DFT results

tetragonal Sr3Fe2O7 (space group I4/mmm) (pH: 7) was studied in a Pourbaix diagram (r2SCAN, with tabulated energies of ions and oxides), where its Pourbaix decomposition energy at pH 7 and 0 V equals 0.53 eV per atom, its fraction of non-O, non-H atoms dissolved or released as gas at pH 7 and 0 V equals 100 % and its volume of O-bearing solid corrosion products normalized to the volume of material consumed (pH 7, 0 V) equals 0.0.
Within a Pourbaix diagram (r2SCAN, with tabulated energies of ions and oxides), tetragonal V4C (space group I41/amd) (pH: 7) is found to have a Pourbaix decomposition energy at pH 7 and 0 V of 1.63 eV per atom, a fraction of non-O, non-H atoms dissolved or released as gas at pH 7 and 0 V of 20 % and a volume of O-bearing solid corrosion products normalized to the volume of material consumed (pH 7, 0 V) of 1.7.